Compound & Space group & System & Functional & Remark & Result & experiment \\
\hline
(100)-oriented dicobalt nitride surface & Pnnm & 4.2 Å thin film & WC & - & magnetic moment 0.25 μB/atom & - \\
ordered W$_{0.5}$Mo$_{0.5}$S$_2$ & Cmm2 & freestanding sheet, 3L & r2SCAN+D3(BJ) & - & ionization potential 5.49 eV & - \\
ordered In$_{0.5}$Ga$_{2.5}$NAs$_2$ & Pm & $\mathrm{Se_{As}}$ (site 3 of 4), substituted fraction x = 1/8 & LDA & doubtful: it includes the strain energy of another functional's geometry & substitution energy -0.39 eV & - \\
gamma-gallium selenide & R3m & vanadium dopant on a Se site (site 2 of 2), substituted fraction x = 1/14 & HSE06 & doubtful & calculated widest gap near the Fermi level 0.881 eV & undoped GaSe (R3m): band gap 2.1 eV (Photoluminescence) \\
GaAlSe3 & C2/m & sheet, 1 layer & r2SCAN+D3(BJ) & - & mean distance to the nearest neighbour 2.398 Å; height between the outermost atoms 8.680 Å; lattice constant a 3.669 Å; lattice constant b 12.77 Å & - \\
CaZnW$_2$O$_8$ & I$\bar{4}$ & - & HSE06 & doubtful: the cell and its end members may not have kept one structure & energy of mixing from CaWO4 and ZnWO4 in the I41/a structure 32.19 meV/atom & - \\
Hf$_2$Pt$_8$AlNi$_5$ & P1 & pair in the far arrangement & PET-OMat-S (machine-learned potential) & doubtful: the cells may differ in a second way, such as a distortion that only some of them made, so their differences needn't come from the stated change & interaction energy of the pair (negative for attraction) 1.205 eV & - \\
CdWSe$_4$ & Pnc2 & - & HSE06 & - & calculated band gap 0.00 eV & - \\
(10$\bar{1}$0)-oriented beta-beryllium nitride surface & - & 4.9 Å thin film & PBEsol & - & electron affinity 2.26 eV & - \\
ordered In$_{0.8}$Al$_{0.2}$P$_{0.8}$Sb$_{0.2}$ & Cm & - & MACE-MPA-0 (machine-learned potential) & - & shear modulus (Hill average) 24.75 GPa; Young's modulus (Hill average) 65.78 GPa; elastic constant C11 103.6 GPa; elastic constant C12 49.00 GPa; elastic constant C13 39.95 GPa; elastic constant C33 111.0 GPa & - \\
(110)-oriented IrCo$_2$Al surface & P4/mmm & 9.2 Å thin film & LDA & doubtful & work function 4.91 eV & - \\
Li3SbNi2O6 & C2/m & neutral Li-on-Ni antisite, 36-atom cell & r2SCAN & - & mean outward shift of the defect site's first shell of neighbours 0.059 Å; largest shift of a host atom 0.178 Å & - \\
β-cobalt pyroarsenate & - & - & HLE16 & - & largest spin moment on one atom 2.614 μB & - \\
(010)-oriented Na$_2$AuCoO$_4$ surface & Amm2 & 3.6 Å thin film & HISS & not the ground state & ionization potential 6.45 eV & - \\
ScIrBi & F-43m & (110) surface, 4.5 Å film & r2SCAN & - & mean distance to the nearest neighbour 2.544 Å; distance between the film's outermost nuclei 2.765 Å; shortest distance between two atoms 2.439 Å & - \\
CoS$_2$Cl$_2$ & C2/m & - & r2SCAN+rVV10 & doubtful & electron effective mass 0.79 m_e & - \\